When Zr4Ge3Si5 (Amm2) is calculated with r2SCAN, the G is 93 GPa and the E-modulus is 223 GPa.
When rhombohedral Mg2Sc7InTiTe14Se2 (R3m, No. 160) is calculated with HSE06, the theoretical minimum direct band gap is 0.60 eV.
When a neutral vacant In site in orthorhombic Mg2InN (Cmcm, No. 63) is calculated with r2SCAN, the total magnetic moment change ΔM upon vacancy formation is 0.00 Bohr magnetons.
We ran r2SCAN on Fe2P-type Pt2Ge (P-62m) (no spin) and found that its mass per unit volume is 16.54 g/cm³ and its DOS at EF is 0.191 per eV per atom.
We ran r2SCAN on tetragonal Lu4Pd3 (I4/mmm, No. 139) and found that its atomic volume is 21.5 Å³/atom.
We ran r2SCAN on LiCaCd3InO6 (C2) and found that its mass per unit volume is 6.60 g/cm³, its ΔE vs. competing phases is 22 meV atom⁻¹ and its cohesive energy Ec is 3.98 eV per atom.
When interstitial H in Ni12P5 (I4/m) is calculated with r2SCAN, the M_tot(host cell + one H atom) − M_tot(host cell) is 0.00 Bohr magnetons.
We ran r2SCAN on hexagonal ScOs3Be2Al6 (P6/mmm, No. 191) and found that its theoretical band gap is 0.00 eV.
We ran DD-RSH-CAM with spin-orbit coupling on tetragonal Ba3Lu2O5Cl2 (I4/mmm, No. 139) and found that its theoretical excess of the smallest direct bandgap over the fundamental bandgap at the DD-RSH-CAM level is 0.00 eV.
When monoclinic Ca8In2O11 (C2/m, No. 12) is calculated with HSE06, the theoretical minimum direct band gap is 3.61 eV.
When a (11-23) slab of rhombohedral Mg2CuZn3 (R-3m, No. 166) is calculated with r2SCAN, the work function φ is 4.11 eV.
We ran r2SCAN on PdZr8P4Se8 (R3m) and found that its G is 41 GPa and its E-modulus is 102 GPa.
We ran r2SCAN on orthorhombic LaW4Mo2N9 (Amm2, No. 38) and found that its mass per unit volume is 10.21 g/cm³, its ΔE vs. competing phases is -39 meV atom⁻¹, its cohesive energy Ec is 6.43 eV per atom and its DOS at EF is 0.10 per eV per atom.
When orthorhombic MnGa (Pnma, No. 62) is calculated with r2SCAN, the formation energy is -0.18 eV per atom.
We ran rev-vdW-DF2 on BiTeI (P-3m1) and found that its formation energy is -0.35 eV per atom. In the lab, BiTeI (P3m1) shows a formation enthalpy of -82.58 kJ/mol (298 K, EMF data of Aliev and Babanly 2008).
We ran r2SCAN on a (310) slab of tetragonal AcVO4 (I4_1/amd, No. 141) and found that its surface energy σ is 0.64 J/m^2.
When tetragonal copper tantalum nitride (CuTaN2) (I-42d, No. 122) is calculated with HSE06+D3, the formation energy is -0.51 eV per atom.
We ran r2SCAN+rVV10 on monoclinic IrSiS (P2_1/c, No. 14) and found that its atomic volume is 15.6 Å³/atom.
We ran HSE06 on BeSn2Si2O7 (P-421m) and found that its theoretical band gap is 3.87 eV.
We ran r2SCAN+rVV10 on a (0001) slab of trigonal K2Ge(PO4)2 (P-3, No. 147) and found that its semilocal ionization energy is 5.24 eV and its E_vac − E_CBM (semilocal DFT) is 0.02 eV.
When a (0001) slab of hexagonal YCo3GeB (P6/mmm, No. 191) is calculated with r2SCAN, the DFT-r2SCAN adsorption energy of atomic hydrogen is -0.63 eV, the DFT-r2SCAN adsorption energy of atomic sulfur is -2.19 eV and the E_ads(H) − E_ads(S) (r2SCAN) is 1.56 eV.
When monoclinic Ba2(O2)(OH)2 (P2_1/c, No. 14) is calculated with HSE06, the theoretical band gap is 4.69 eV.
We ran r2SCAN on the (0001) surface of TaMn4Cu27 (R3m) and found that its surface energy σ is 1.52 J/m^2.
We ran HSE06 on triclinic Na2Mo3Se4 (P-1, No. 2) and found that its theoretical band gap is 1.80 eV.